rhombohedral nickel orthotellurate (R3)
functional: PBE0
theoretical bandgap: 4.27 eV
measured: optical gap = 2.6 eV (roughly, the onset of strong interband transitions, at 4.2 and 300 K, from optical transmittance, on a single crystal)

α-lithium iron phosphate
functional: MS2
V/N: 10.3 Å^3/atom
measured: volume = 10.40 Å³/atom (293 K, diffraction)

YAB (YAB) (R32)
functional: B3LYP
formation enthalpy: -3.13 eV/atom

B2 ruthenium aluminide
functional: B3LYP
unit-cell parameter a: 3.002 Å
measured: a = 2.992 Å (quoted from Fleischer et al.)

zincochromite (zinc chromite)
functional: vdW-DF-cx
unit-cell parameter a: 8.293 Å
measured: a = 8.327 Å (spinel, X-ray diffraction)

tetragonal sodium thioantimonate (P-42_1c)
functional: HSEsol
V/N: 22.7 Å^3/atom
measured: volume = 23.39 Å³/atom (diffraction)

TiMn2 (P63/mmc)
functional: MS2
net spin moment: 0.12 Bohr magnetons per atom

KEuGeS4 (P21)
functional: rev-vdW-DF2
V/N: 25.5 Å^3/atom
measured: volume = 25.33 Å³/atom (167 K, diffraction)